DFT results

r²SCAN run on Fe3GeO4 in I-42m (remark: not the ground state) finished: total magnetic moment per atom = 1.50 μB/atom
RPA@r2SCAN run on PdB in I41/amd finished: ΔE_f = 0.04 eV atom⁻¹
HSE run on LiGe2P3 in Cm (remark: doubtful: it includes the strain energy of another functional's geometry) finished: ΔE_f = -0.13 eV atom⁻¹
HSE12 run on Ag2ZnGeSe2Te2 in C2, on the lattice of Ag2ZnSiSe2Te2 finished: calculated minimum direct energy gap = 0.920 eV
r²SCAN run on HfPdFeGa in I-4m2, applied [001]–[110] shear of +2.4% finished: calculated band gap = 0.00 eV
r2SCAN+D3(BJ) run on InGa2Se4 in Pm, on the lattice of InGa2S4 finished: mean nearest-neighbour distance = 2.519 Å, d_avg (Se site to first-shell neighbours) = 2.612 Å
SevenNet-l3i5 (machine-learned potential) run on ScGaO3 in R-3c finished: V/N = 10.6 Å^3/atom
vdW-DF2 run on Cs2LiCrH6 in P-3m1, FM state finished: calculated band gap = 2.62 eV
BEEF-vdW run on Sc2ZrTiCo4 in P4/mmm, biaxially strained by +1.2% in the (100) plane finished: density of electronic states g(E) within roughly 0.2 eV on either side of the Fermi level = 0.498 states/eV per atom, DOS spin polarization near E_F = 54.07 %, maximum site-projected spin moment = 0.913 μB
r2SCAN+SOC run on HfSc2Pt2Ag3 in Amm2 finished: calculated band gap = 0.00 eV
SevenNet-0 (machine-learned potential) run on scheelite-type calcium molybdenum oxide in I4_1/a, biaxially strained by +1.6% in the (100) plane finished: V/N = 13.8 Å^3/atom [experiment: unstrained CaMoO4 (I41/a): volume 12.98 Å³/atom (diffraction)]
HSE03 run on Fe2CoGe in P4/mmm (remark: doubtful; without LO-TO splitting) finished: highest phonon wavenumber at q = 0 (without LO–TO splitting) = 272 cm⁻¹
GGA-PBEsol run on SrPbZrVO6 in F-43m, on the lattice of SrCaZrVO6 finished: total magnetic moment per atom = 0.10 μB/atom
r2SCAN+rVV10 run on WVSTe3 in P3m1, spins ferromagnetic finished: lattice parameter a = 3.471 Å, c = 27.33 Å, calculated density = 7.564 g cm⁻³, mean nearest-neighbour distance = 2.610 Å
r²SCAN run on Sr3WO6 in Fm-3m, at 3 GPa finished: V/N = 15.1 Å^3/atom
GGA-PBEsol run on BaMgAg2P2O8 in P-3 finished: static relative permittivity = 14.1
rev-vdW-DF2 run on ScAgP2Se6 in P-31c finished: ΔE_f = -0.51 eV atom⁻¹
GGA-PBEsol run on AuAlGeSe4 in I-4 finished: calculated band gap = 0.81 eV
HISS run on LaYCu2Si2 in P-3m1 finished: density of electronic states g(E) within roughly 0.2 eV on either side of the Fermi level = 0.201 states/eV per atom
r²SCAN run on TiRu2MoN4 in P-3m1, under 9 GPa pressure finished: lattice parameter a = 2.856 Å, c = 10.96 Å, calculated density = 8.620 g cm⁻³, mean nearest-neighbour distance = 2.105 Å, minimum first-shell coordination distance d_min of Mo = 2.135 Å, maximum first-shell bond length around molybdenum = 2.135 Å
r²SCAN run on Pd4Cu3Sn2 in C2/m, biaxially strained by +1% in the (100) plane finished: density of electronic states g(E) within roughly 0.2 eV on either side of the Fermi level = 0.273 states/eV per atom, total energy per atom referenced to zero strain = 2.152 meV atom⁻¹, avg. in-plane stress (+ = tension) = 2.376 GPa
optB88-vdW run on SrRh4P3 in P4/mmm, +2.4% shear strain between [110] and [001] finished: density of electronic states g(E) within roughly 0.2 eV on either side of the Fermi level = 0.357 states/eV per atom
MACE-MPA-0 (machine-learned potential) run on Sc6PtAl2 in P-62m finished: ΔE_f = -0.52 eV atom⁻¹
DFT-LDA run on Mn2GeAl in P4/mmm finished: total magnetic moment per atom = 0.59 μB/atom